Computed values

Compound  Space group  Case  Functional  Remark  Result  measured
In₂GaAsSb₂  Imm2, orthorhombic  ε = +2.25% along [010], all other strain components zero  PBE  -  mean distance to the nearest neighbour 2.680 Å; shortest distance from Sb to its first shell of neighbours 2.717 Å; longest distance from Sb to its first shell of neighbours 2.904 Å  -
Al6N5As  P3m1  -  PET-MAD-S 1.6 (machine-learned potential)  without LO-TO splitting  highest zone-center phonon 832 cm⁻¹  -
Na₂Ni₂Zn₄O₇  P4₂/mnm, tetragonal  -  PBE+U  -  formation energy -1.51 eV per atom  -
CoNi₃O₄  Cmmm, orthorhombic  -  AM05  -  density of states within about 0.2 eV of the Fermi level 1.418 states/eV per atom; spin polarisation near the Fermi level -50.16 %; largest spin moment on one atom 2.459 μB  -
CuInSnO4  Pmc21  -  TPSS  -  density of states within about 0.4 eV of the Fermi level 0.194 states/eV per atom  -
La₂Mn₁₀Ni  I4/mmm, tetragonal  -  PBE  -  volume 16.0 Å³ per atom  -
Ge₇Si₅  Cm, monoclinic  [001], [010] shear strain component = +4.5%  MACE-MPA-0 (machine-learned potential)  -  energy relative to the unstrained cell 6.191 meV/atom; shear stress 1.971 GPa  -
Ca₂Mn₃O₅  Cmmm, orthorhombic  -  r2SCAN  -  largest spin moment on one atom 3.990 μB  -
Nb₂SiS  Imm2, orthorhombic  -  PW91  doubtful  density of states within about 0.2 eV of the Fermi level 0.192 states/eV per atom  -
NaNbO₃  R3m, rhombohedral  -1.5% (0001) biaxial strain  r2SCAN  -  energy relative to the unstrained cell 5.022 meV/atom; mean in-plane stress, positive in tension -4.370 GPa  -
MnFeTi₄O₈  F-43m, cubic  +2% (001) biaxial strain  PBE+U  -  calculated band gap 0.00 eV  -
Co₂NiSi₆  I4/mmm, tetragonal  +2% (100) biaxial strain  GFN1-xTB (tight binding)  -  volume 14.2 Å³ per atom  -
SnGeSe₂  R-3m, rhombohedral  -  optB86b-vdW  -  volume 24.8 Å³ per atom  -
InGaSeTe  R3m  -  HSE06@PBE  -  calculated smallest direct gap 0.867 eV  -
Li₅F₃Cl₂  R-3m, rhombohedral  at a pressure of 6 GPa  HSE06  -  calculated smallest direct gap 6.413 eV  -
InGaN₂  P3m1, trigonal  (0001) biaxial strain, ε∥ = +2%, ε⊥ = 0  PBE  -  calculated smallest direct gap 0.300 eV  In0.5Ga0.5N (alloy, wurtzite, P63mc): band gap = 1.75 eV (film, 295 K, optical absorption)
VMo₂TaC₄  R3m, rhombohedral  -  PBE  -  formation energy -0.22 eV per atom  -
InGaSe₃  I4/mcm, tetragonal  -  MACE-MPA-0 (machine-learned potential)  doubtful: it relaxed to a cell whose proportions differ from the given one's by over 8%; without LO-TO splitting  highest zone-center phonon 199 cm⁻¹  -
MgZnO₂  P3m1, trigonal  -  HSE06@PBE  -  calculated smallest direct gap 3.468 eV  MgZnO2 (alloy, P63mc): band gap = 4.5 eV (film)
hcp Cd  P63/mmc  -  PBE  -  volume 22.8 Å³ per atom  volume = 21.59 Å³/atom (diffraction)
TbCd₂Ga  Fm-3m, cubic  -  PBEsol  -  formation energy -0.23 eV per atom  -
CsH2AsO4  P21/m  +1% uniaxial strain along [100]  PBE  doubtful  hole mass (harmonic mean over directions) 5.706 m_e  -
2H-TaS₂  P6₃/mmc, hexagonal  -  LDA  doubtful: it includes the strain energy of another functional's geometry  formation energy -1.24 eV per atom  formation enthalpy = -354 kJ/mol, or -1.223 eV/atom (powder, Kubaschewski's thermochemical tables)
vacancy-ordered double perovskite Rb₂PtCl₆  -  using the Cs₂PtCl₆ cell parameters  HSE06@PBE  -  calculated band gap 3.43 eV  -